NaCrSi2O6 (space group C2/c) | AM05 | K0 123 GPa [expt.: bulk modulus 127.5 GPa (single crystal, single-crystal X-ray P-V data to 9.28 GPa)]
Pt (platinum) | PET-MAD, Reuss's bound at 300 K, on a structure that the potential relaxed and DFT didn't | K0 206 GPa [expt.: bulk modulus 278.3 GPa (fcc)]
RbH3Se2O6 (space group P2_12_12_1) | DFT-PBE | formation energy from the elements -1.05 eV/atom
chalcopyrite AgGaS2 (space group I-42d) | rVV10 | elastic constant C33 72.1 GPa | elastic constant C44 21.7 GPa | elastic constant C66 30.0 GPa [expt.: C33 75.8 GPa (chalcopyrite, Brillouin scattering), C44 24.1 GPa (chalcopyrite, Brillouin scattering), C66 31.4 GPa (average of published measurements)]
orthorhombic neodymium gallium oxide | r2SCANh (remark: the highest of several in any direction) | LO(Γ) frequency 663 cm⁻¹
LaAu2Ge2 (space group I4/mmm) | revTPSS | average volume per atom 20.4 Å3/atom
cubic Laves phase Ir2Lu | r2SCAN0 | average volume per atom 17.1 Å3/atom [expt.: volume 17.25 Å³/atom (diffraction)]
karelianite (divanadium trioxide) | r2SCAN+rVV10 | elastic constant C33 369 GPa | elastic constant C44 101 GPa | elastic constant C66 91.8 GPa [expt.: C33 316 GPa (high-temperature metallic phase, 298 K), C44 80 GPa (trigonal, single crystal, 293 K, ultrasonic)]